| formula | space group | measured | functional | formation energy [eV per atom] |
|---|---|---|---|---|
| Pr₃Co₃Ga | Cmcm | - | GGA-PBEsol | -0.18 |
| V8Ga4CN3 | P-3m1 | - | r²SCAN | -0.79 |
| Fe₁₀O₁₁ | P-1 | - | r2SCAN+U | -1.47 |
| rhombohedral Y₂Fe₁₇ | - | - | r²SCAN | 0.00 |
| Ag2BeSnTe4 | I-42m | - | HSEsol | -0.23 |
| alpha-Si3N4 | P31c | formation enthalpy = -828.7 kJ/mol (powder, 298.15 K, fluorine combustion calorimetry) | r²SCAN | -1.28 |
| LiH | Fm-3m | formation enthalpy = -21.6 kcal/mol (298 K, calorimetry) | r²SCAN | -0.47 |
| Fe₂TcGa | I4/mmm | - | r²SCAN | 0.01 |
| La₄Zn₂O | I4/mmm | - | r²SCAN | -1.04 |
| LiVOF₃ | P2₁ | - | r2SCAN+U | -2.98 |
| Mo₂Ni₃Ge | R-3m | - | r²SCAN | -0.18 |
| Sr2CdAs2 | Cmc21 | - | GGA-PBEsol | -0.97 |
| Sr6Ga3O | Cmc21 | - | r²SCAN | -0.79 |
| CuCd2InS4 | I-42m | - | r²SCAN | -0.71 |
| ScV₂Ga₄ | I4/mmm | - | r²SCAN | -0.51 |
| ordered LiTe₀.₅S₁.₅ | P2₁/c | - | r2SCAN+rVV10 | -0.81 |